Formula  Symmetry  Case  Theory  Remark  Result  measured
(100) Sc₂YN₃ surface  P2₁/m, No. 11  film thickness 11.3 Å  HSE  -  average nearest-neighbour interatomic distance 2.146 Å; film thickness t from the outermost nuclear positions 10.06 Å; minimum nearest-neighbour distance 1.983 Å  -
SnS  Cmc2₁, No. 36  two-dimensional structure, 5L  OFR2  -  electron affinity 3.41 eV  SnS (Pnma): electron affinity = 3.65 eV (single crystal, 300 K, XPS and IPES)
ordered Mg₀.₂₅Cd₀.₅Hg₀.₂₅Te  Pm, No. 6  neutral vacant Te site (next to 3 Cd and 1 Mg), pure-element reservoirs, 32-atom supercell  PBEsol+D3(BJ)  doubtful: it includes the strain energy of another functional's geometry  formation energy E_f 3.20 eV  -
HfZrCS  P-6m2  F substituting for S (next to 6 Hf), 1 in 8  r2SCAN+D3(BJ)  -  N(E) within ~0.4 eV of EF 0.270 states/eV per atom  -
RhSbSe₄  C2/m, No. 12  -  PBEsol+DMFT  -  theoretical band-gap energy 0.73 eV  -
Y2Se3  C2/c  -  GGA-PBEsol  -  average volume per atom 27.7 Å³ per atom  -
RuMn3S6  R-3  Ni substituting for Mn (site 1 of 2), 1 in 9  r²SCAN  not the ground state  ΔE_sub 1.26 eV  -
BaCaSi  Pnma  (100) surface, 4.2 Å film  HSE  -  E_vac − E_VBM 2.42 eV  -
(11-20) Zn₂AgAu₂Sr surface  P-3m1, No. 164  film thickness 8.9 Å  HISS+SOC  doubtful  N(E) within ~0.2 eV of EF 0.387 states/eV per atom  -
Sn₂Co  I4/mcm, No. 140  Cr substituting for Co, 1 out of 8  AM05  doubtful: it includes the strain energy of another functional's geometry  ΔE_sub 1.04 eV  -
AlSr  -  (11-20) surface slab, ≈9 Å thick, Al → In substitution at the outermost Al sites  GGA-PBEsol  -  work function φ 3.36 eV  -
(101) CuFe₂Zr₃ surface  P4/mmm, No. 123  film thickness 8.9 Å  r²SCAN  -  work function φ 3.69 eV  -
(110) BiAuSrSe₃ surface  P2₁/m, No. 11  film thickness 10.8 Å  PET-MAD-S 1.6+D3(BJ) (machine-learned potential)  -  surface energy σ 0.81 J/m²  -
PtCuSb  F-43m, No. 216  -  BLYP  doubtful: it includes the strain energy of another functional's geometry  formation energy from the elements -0.17 eV/atom  -
ordered In₀.₁₂₅Ga₀.₆₂₅Al₀.₂₅N  C222, No. 21  neutral vacant Ga site (site 2 of 3), simulation box of 32 atoms  HSE  -  average nearest-neighbor outward relaxation at the defect site 0.212 Å; largest host-atom relaxation distance 0.301 Å  -
SnHf₈  I4/mmm, No. 139  -  GGA-PBEsol  -  formation energy from the elements -0.13 eV/atom  -
InGaTeS  Ima2  -  optB88-vdW  -  average volume per atom 27.6 Å³ per atom  -
InIr₂Sc  P4/mmm, No. 123  Ag substituting for Ir, 1 out of 16  HSE  -  ΔE_sub 1.55 eV  -
Al₄Pt₇Ni  Pm, No. 6  -  EAM (force field)  doubtful: it relaxed to a cell whose proportions differ from the given one's by over 8%  average volume per atom 14.7 Å³ per atom  -
(010) MoTa₂Zr₂C₅ surface  Imm2, No. 44  film thickness 9.0 Å  r2SCAN+rVV10  -  work function φ 3.49 eV  -
ordered CdSe₀.₅Te₀.₅  P-4m2, No. 115  neutral Te interstitial, simulation box of 32 atoms  r²SCAN  -  largest host-atom relaxation distance 1.425 Å  -
(110) ZrO₂ surface  C2/m, No. 12  film thickness 9.0 Å  TASK  -  theoretical minimum direct band gap 5.696 eV  bulk ZrO2 (monoclinic, P21/c): smallest direct gap = 5.3 eV (electron energy loss spectroscopy)
ordered HfSSe₀.₆Te₀.₄  Cm, No. 8  two-dimensional structure, 2L  r²SCAN  -  electron affinity 4.87 eV  -
PdSe₂  P2₁/c, No. 14  Co substituting for Pd, 1 out of 12  r2SCAN+rVV10  doubtful: it includes the strain energy of another functional's geometry  ΔE_sub 0.90 eV  -
InMgCa  P31m, No. 157  neutral Ca-on-Mg antisite, pure-element reservoirs, 27-atom supercell  PET-OMat-S (machine-learned potential)  -  formation energy E_f 0.15 eV  -
Zn₈Ir₄La  C2/m, No. 12  In substituting for Zn (next to 4 Ir and 6 Zn), 1 out of 16  GGA-PBEsol  -  ΔE_sub 0.42 eV  -
titanite-type CaGe₂O₅  C2/c, No. 15  Se substituting for Ge (6-fold site), 1 out of 8  MGGAC  -  theoretical max. energy gap near EF 3.417 eV; theoretical electronic gap between occupied and empty levels 3.417 eV  -
Al6S2OSe6  Imm2  -  GGA-PBEsol  -  average electron effective mass 0.26 mₑ  -
Ge9C  Cm  neutral Ge interstitial, 30-atom cell  LDA  -  N(E) within ~0.4 eV of EF 0.141 states/eV per atom  -
MgPt2Ga  P63/mmc  (10-10) surface, 11.0 Å film  mBEEF  -  work function φ 4.66 eV  -
(10-10) AlNiYb surface  P-62m, No. 189  film thickness 11.4 Å  r²SCAN  -  average nearest-neighbour interatomic distance 2.612 Å; film thickness t from the outermost nuclear positions 10.77 Å; minimum nearest-neighbour distance 2.461 Å  -
Mo₂TaSi₂C₅  P3m1, No. 156  neutral vacant C site (site 4 of 5), pure-element reservoirs, 40-atom supercell  PET-OMat-S (machine-learned potential)  -  formation energy E_f 1.34 eV  -